First-principles data

1. (001)-oriented titanium(IV) oxide surface (Pnma), slab thickness = 13.5 Å: PBEsol CBM depth below vacuum 4.02 eV; vs expt.: TiO2 (phase not stated): electron affinity = 4.1 eV
2. InGa3Se4 (Cm): PET-OMat-S+D3(BJ) (machine-learned potential) lowest zone-center optical phonon frequency (negative if imaginary) 48.15 1/cm
3. Ga2Al5P2As5 (Cm), neutral As vacancy (site 1 of 5), 42-atom cell, from the pure elements: PBE formation enthalpy 3.94 eV
4. InBAs₂ (P4̄m2): revPBE average DOS within approximately ±0.4 eV of the Fermi level 0.086 states/eV per atom
5. monoclinic KH2N (P21/m): PBE direction-averaged optical dielectric constant 2.648, static refractive index n(0) averaged over directions 1.627
6. alpha-quartz GeO2 (P3221): HSEsol calculated energy gap 5.33 eV; vs expt.: band gap = 6.6 eV (hexagonal, quartz type)
7. BaPbZr2O6 (Pmm2): PBE lattice parameter a 4.217 angstrom, lattice parameter b 8.425 angstrom, lattice constant c 4.256 angstrom
8. TaCo₂Ag (P4/mmm), vanadium on the Ta site, x_V = 25%: SCAN average DOS within approximately ±0.4 eV of the Fermi level 0.569 states/eV per atom
9. IrPt (P4/mmm): r²SCAN ρ_0λ along c 3.541 10⁻¹⁶ Ω m²
10. Y₄Hf₃SnO₁₄ (R3̄m): PBE formation energy from the elements -3.32 eV per atom
11. ThFe4Al8 (C2/m), neutral Al vacancy (10-fold site), 26-atom cell: r²SCAN mean outward displacement of first-shell atoms from the defect site -0.028 angstrom, max. displacement of host atoms 0.080 angstrom
12. (001)-oriented Co₃Cu₂ surface (C2/m), slab thickness = 11.8 Å: PBE (remark: doubtful: it includes the strain energy of another functional's geometry) E_surf 2.35 J/m^2
13. TaSi2 (Fddd), (001) surface, 8.7 Å film: PBE calculated energy gap 0.00 eV; vs expt.: bulk TaSi2 (P6422): band gap = 0 eV (a metal, no gap)
14. (001)-oriented wolframite-type zinc tungsten oxide surface, slab thickness = 10.0 Å: PBE CBM depth below vacuum 4.41 eV
15. ordered In₀.₇₅Ga₀.₂₅Te (Pm), 2D slab, 2L: HSE06@PBE calculated minimum vertical band gap 1.484 eV
16. (110)-oriented stannic sulfide surface (I4̄2d), slab thickness = 10.8 Å: PBE0@PBE CBM depth below vacuum 4.46 eV; vs expt.: SnS2 (P-3m1): electron affinity = 4.16 eV (single crystal, 300 K, slight surface contamination, possible band bending, XPS and IPES)
17. Ce₂TeI₂ (R3̄m): PBE+D3(BJ) magnetization M 0.46 μ_B/atom
18. AlInGaAs₃ (Cc): PET-OMat-S (machine-learned potential) bulk modulus K 58 GPa
19. (010)-oriented ordered GeS₀.₂Te₀.₈ surface (Cm), slab thickness = 8.2 Å: PBEsol E_surf 0.33 J/m^2
20. WSeTe (Imm2), 2D slab, 2L: r2SCAN+rVV10 calculated energy gap 1.18 eV
21. K₂MgZnF₆ (Fm3̄m): PBEsol Hill-averaged shear modulus G_H 40.49 GPa, polycrystalline Young's modulus (Hill) 103.1 GPa, highest Gamma-point phonon wavenumber of the calculated cell 513.0 1/cm, energy of mixing ΔE_mix (reference states: KMgF₃ and KZnF₃, both in space group Pm3̄m) 1.488 meV atom⁻¹, VRH Poisson's ratio 0.273, longitudinal wave velocity of the polycrystalline aggregate 6.003 km s⁻¹
22. TiTaC₂ (R3̄m), neutral vacancy on the Ti sublattice, 28-atom simulation cell: PBEsol mean outward displacement of first-shell atoms from the defect site 0.062 angstrom, max. displacement of host atoms 0.079 angstrom
23. Sc2InAlGaN5 (C2/m): PBEsol (remark: doubtful) effective mass of electrons 0.40 m_0
24. KO3Br (R3m), (11-20) surface, 17.8 Å film: r²SCAN CBM depth below vacuum 2.26 eV